DFT results

1. Ge$_2$SiC (P$\bar{4}$m2), external pressure of 6 GPa: DFT (PBEsol) mean atomic volume 16 Å³/atom
2. Mg$_2$Zn$_2$SeTe$_3$ (P$\bar{4}$m2): DFT (LDA) mean atomic volume 28 Å³/atom
3. GaAlPBi (P3m1): DFT (r2SCAN) mean atomic volume 26 Å³/atom
4. MgScIrPt (F-43m): SCAN+rVV10 mean atomic volume 15 Å³/atom
5. CuTlO2 (R-3m): rev-vdW-DF2 mean atomic volume 16 Å³/atom
6. pyrite-type SnO2 (Pa-3), +1% uniaxial strain along [111]: DFT (PBEsol) mean atomic volume 11 Å³/atom [measured: unstrained SnO2 (P42/mnm): volume = 11.92 Å³/atom (diffraction)]
7. Ge4Sn2S4TeSe (Cm): SOGGA mean atomic volume 22 Å³/atom
8. VPtAl$_2$ (P4/mmm): HISS mean atomic volume 14 Å³/atom
9. Nb$_2$TiAu$_2$ (I4/mmm): DFT (r2SCAN) mean atomic volume 17 Å³/atom
10. BaLuO$_6$Br (P312), external pressure of 9 GPa: DFT (LDA) mean atomic volume 14 Å³/atom
11. AlBP$_2$ (R3m): WC mean atomic volume 16 Å³/atom
12. Ti$_4$N (Pm$\bar{3}$m): DFT (LDA) mean atomic volume 14 Å³/atom
13. TiMo$_2$TaSi$_4$ (Pmm2), uniaxially strained by +3% along [010]: MS1 mean atomic volume 15 Å³/atom
14. WMn$_2$Pt (P4/mmm): TM (remark: doubtful) mean atomic volume 14 Å³/atom
15. NiAgCu$_3$ (R3m): MACE-MPA-0 (machine-learned potential) mean atomic volume 13 Å³/atom
16. Cs3H2I (P-3m1): DFT (r2SCAN) mean atomic volume 41 Å³/atom
17. MgTe (R$\bar{3}$m): PET-OMAD-S+D3(BJ) (machine-learned potential) mean atomic volume 30 Å³/atom [measured: MgTe (P63mc): volume = 32.42 Å³/atom (diffraction)]
18. Mg$_2$Sc$_2$Ni (I4/mmm), (001) plane strained biaxially by +1%: OFR2 mean atomic volume 20 Å³/atom
19. SiGe (Imm2): GFN1-xTB (tight binding) mean atomic volume 23 Å³/atom
20. ZrCo$_3$Si$_2$ (P6/mmm): HISS mean atomic volume 12 Å³/atom
21. TaIrPtZn (I$\bar{4}$m2): DFT (PBEsol) mean atomic volume 15 Å³/atom
22. LaPtZnAl$_2$ (I4mm): hybrid DFT (HSE06) mean atomic volume 20 Å³/atom
23. MoAgNi$_2$ (I4/mmm): rev-vdW-DF2 mean atomic volume 13 Å³/atom
24. Mg2H2O3 (P-3m1), -3% uniaxial strain along [11-20]: vdW-DF-cx mean atomic volume 8 Å³/atom
25. δ-GaSe (P63mc), -2% uniaxial strain along [11-20]: rVV10 mean atomic volume 25 Å³/atom [measured: unstrained GaSe (P63mc): volume = 24.41 Å³/atom (diffraction)]
26. Zn5Se4Te (I-4m2), +2% biaxial strain in the (100) plane: hybrid DFT (HSE06) mean atomic volume 25 Å³/atom
27. SrCu (R$\bar{3}$m): DFT (PBEsol) mean atomic volume 30 Å³/atom
28. SC16 GaAs (Pa-3), +2.25% biaxial strain in the (111) plane: DFT (PBEsol) mean atomic volume 21 Å³/atom [measured: unstrained GaAs (F-43m): volume = 22.59 Å³/atom (diffraction)]
29. PbZnBr$_2$I$_2$ (C2/m): HSE06+D3(BJ) mean atomic volume 32 Å³/atom
30. AgScSe$_2$ (I$\bar{4}$2d): PET-MAD-S 1.6 (machine-learned potential) mean atomic volume 28 Å³/atom
31. TaWMo2P4 (Pmm2): PET-MAD-S 1.6 (machine-learned potential) mean atomic volume 15 Å³/atom
32. In$_3$GaP$_3$As (Cm), (001) plane strained biaxially by -1.2%: DFT (PBEsol) mean atomic volume 24 Å³/atom